Simulation summary

rVV10 gives NbW2MoSe8 (space group P3m1) a calculated electronic band gap of 0.00 eV.
r2SCAN meta-GGA gives Co5Al (space group P-62m) (remark: doubtful) an atomic volume of 11.1 A^3/atom.
GW (G₀W₀@PBEsol) predicts that Ga2SeS (space group Cm) (uniaxial [100] strain of -2%) (remark: doubtful: the step to a band edge, which was taken from another method's bands, may not hold here) has a calculated electronic band gap of 2.06 eV.
WC predicts that Cd2Zn2STe3 (space group R3m) (remark: doubtful: the gap is so narrow that the bands may be crossed or inverted) has a calculated smallest direct gap of 0.130 eV.
PET-MAD-S 1.6 (machine-learned potential) gives Ga5BN5P (space group Cm) a formation energy from the elements of -0.39 eV/atom.
rev-vdW-DF2 predicts that 3R graphite (carbon) ([1-100] axis strained by +2.4%, remaining dimensions unchanged) has a calculated electronic band gap of 0.00 eV. As measured, unstrained C (diamond, Fd-3m) has a band gap of 5.48 eV (CVD).
GGA-PBEsol gives Ti2FeCu9 (space group P4/mmm) (cell parameters taken from Ti2FeNi9) a calculated electronic band gap of 0.00 eV.
MACE-MPA-0 (machine-learned potential) gives Ba5YO6 (space group C2/m) a formation energy from the elements of -2.71 eV/atom.
SevenNet-0 (machine-learned potential) gives Ti4WC4N (space group R-3m) an isotropic shear modulus μ (Hill approximation) of 115.8 GPa, an E_VRH of 306.9 GPa, an elastic stiffness c11 of 444.8 GPa, an elastic stiffness c12 of 212.6 GPa, an elastic stiffness c13 of 225.8 GPa and an elastic stiffness c33 of 419.5 GPa.
GGA-PBEsol predicts that Ca4Rh2Au2CN (space group I4/mmm) (remark: without LO-TO splitting) has a highest Γ-point phonon frequency of 931 cm⁻¹.
MS-PBEl predicts that Sc6RuTe2 (space group P-62m) (uniaxial [1-100] strain of -0.75%) (remark: doubtful: the cells may differ in a second way, such as a distortion that only some of them made, so their differences needn't come from the stated change) has a DOS within ~0.2 eV of E_F of 0.934 states/eV per atom.
HSE06 hybrid DFT predicts that Cd3Pb3S2Se4 (space group P3m1) has an atomic volume of 32.5 A^3/atom.
PET-OMat-S (machine-learned potential) gives Cu2Ga2Sn (space group P-3m1) (remark: without LO-TO splitting) a highest Γ-point phonon frequency of 167 cm⁻¹.
HSE06 hybrid DFT gives chalcopyrite magnesium germanium arsenide (+2.4% equibiaxial strain in (100), other strain components zero) a calculated electronic band gap of 1.25 eV.
PET-OMat-S (machine-learned potential) gives RuRe3 (space group P21/m) a formation energy from the elements of 0.06 eV/atom.
PET-OMat-S (machine-learned potential) gives InAuS (space group R-3m) an elastic stiffness c44 of 3.92 GPa, a Poisson's ratio (Voigt–Reuss–Hill average) of 0.409, a polycrystalline longitudinal sound velocity of 2.213 km s⁻¹, a v_t (polycrystal) of 0.870 km s⁻¹ and a Debye characteristic temperature from elastic data of 98.73 K.
modified Tersoff (force field) gives Si (space group Ia-3) (+3.6% uniaxial strain along [001]) an atomic volume of 17.9 A^3/atom. As measured, unstrained Si (Ia-3) has a volume of 18.26 Å³/atom (diffraction).
mBEEF predicts that Fe3Pt (space group Immm) has a net magnetization of 2.25 μ_B/atom. In the lab, Fe3Pt (Cu3Au (L1_2) type, ordered, Pm-3m) shows a saturation moment per atom of 2.2 μB (extrapolated to 0 K, magnetization).
GGA-PBEsol gives Mn3FeAl4 (space group P4/mmm) (remark: without LO-TO splitting) a highest Γ-point phonon frequency of 365 cm⁻¹.
r2SCAN meta-GGA predicts that CuMnO2 (space group P-1) (-1% uniaxial strain along [100]) has a highest spin moment of any atom of 3.691 μB, an E(ε) − E(0) of 0.901 meV/atom and an axial stress under uniaxial loading (tensile positive) of -2.218 GPa. In experiments on unstrained CuMnO2 (triclinic, magnetically ordered, P-1), the ordered moment is 3.05 μB (powder, for Mn, earlier neutron diffraction).
rev-vdW-DF2 gives InAlS2 (space group I4/mcm) a formation energy from the elements of -0.97 eV/atom.
HSE06+D3(BJ) predicts that As2Sb2Se3Te3 (space group P2/m) has a calculated smallest direct gap of 0.413 eV and a direction-averaged hole mass m_h (harmonic mean) of 0.202 m0.
HSE06 hybrid DFT predicts that Co5PdGe3 (space group Amm2) has a net magnetization of 0.83 μ_B/atom.
PET-OMAD-S (machine-learned potential) predicts that TaV3Pd4 (space group Amm2) has an atomic volume of 14.4 A^3/atom.